{"formula": "Ir2ZnAl", "sg": "Fm-3m", "xc": "r2SCAN", "density [g/cm³]": 14.73, "energy above competing phases [meV/atom]": 7, "cohesive energy [eV/atom]": 5.50, "states at Fermi level [per eV per atom]": 0.22}
{"formula": "Sr3Sn2GeTe6", "sg": "Pm", "xc": "rev-vdW-DF2", "density [g/cm³]": 5.33, "energy above competing phases [meV/atom]": 38}
{"formula": "Li4SrP2", "sg": "P63/mmc", "xc": "r2SCAN", "formation energy [eV/atom]": -0.9}
{"formula": "SrB2C2", "sg": "P4/mbm", "xc": "r²SCAN+rVV10", "density [g/cm³]": 3.75, "cohesive energy [eV/atom]": 6.37, "states at Fermi level [per eV per atom]": 0.088}
{"formula": "Zr2N2ICl", "sg": "Pmmn", "xc": "r²SCAN+rVV10", "volume [Å³/atom]": 22}
{"formula": "LiNi2Si", "sg": "Fm-3m", "xc": "PBEsol", "ratio of the highest to the lowest resistivity by direction": 1.00, "phonon-limited resistivity at 300 K along the best direction [μΩ cm]": 6.03, "resistivity at 300 K of a square wire 8 nm wide [μΩ cm]": 14.7, "Drude lifetime of the electrons at 300 K [fs]": 16.7, "plasma energy in PBEsol [eV]": 6.96, "phonon-limited resistivity at 77 K by Ziman's formula [μΩ cm]": 0.78}
{"formula": "RbTlTeO3", "sg": "P21/c", "xc": "r²SCAN+rVV10", "formation energy [eV/atom]": -1.3}
{"formula": "MnRuAs", "sg": "P4/nmm", "xc": "r2SCAN", "density [g/cm³]": 8.05, "energy above competing phases [meV/atom]": 34, "cohesive energy [eV/atom]": 4.48, "states at Fermi level [per eV per atom]": 0.44}
{"formula": "Sr2Fe2F10·H2O", "sg": "Cmce", "xc": "r²SCAN+U", "density [g/cm³]": 3.92, "energy above competing phases [meV/atom]": -11}
{"formula": "Cs2MgF4", "sg": "I4/mmm", "xc": "r2SCAN", "static dielectric constant": 7}
{"formula": "ScZrRhPd", "sg": "F-43m", "xc": "isotropic Eliashberg theory in PBEsol", "superconducting temperature by isotropic Eliashberg theory [K]": 3.9}
{"formula": "ZnIBr", "sg": "C2/m", "xc": "r2SCAN", "net magnetic moment [μB/atom]": 0.0}
{"formula": "LiMg2Pd3Sb3", "sg": "Imm2", "xc": "r2SCAN", "width of the clear window above the lowest plasmon [eV]": 0.00, "width of the hyperbolic range of photon energy [eV]": 0.00, "chroma C*": 69, "lightness L*": 81, "redness a*": 13, "yellowness b*": 68}
{"formula": "Sr2UN3Br", "sg": "P4/nmm", "xc": "r2SCAN", "volume [Å³/atom]": 20}
{"formula": "Cs2PbCl6", "sg": "Fm-3m", "xc": "HSE06", "calculated band gap [eV]": 2.4}
{"formula": "OsB2 (osmium diboride)", "sg": "P63/mmc", "experiment": "OsB2 (Pmmn): superconducting temperature = 2.1 K (by heat capacity, on a single crystal)", "xc": "anisotropic Eliashberg theory in PBEsol", "superconducting temperature by anisotropic Eliashberg theory [K]": 6.8}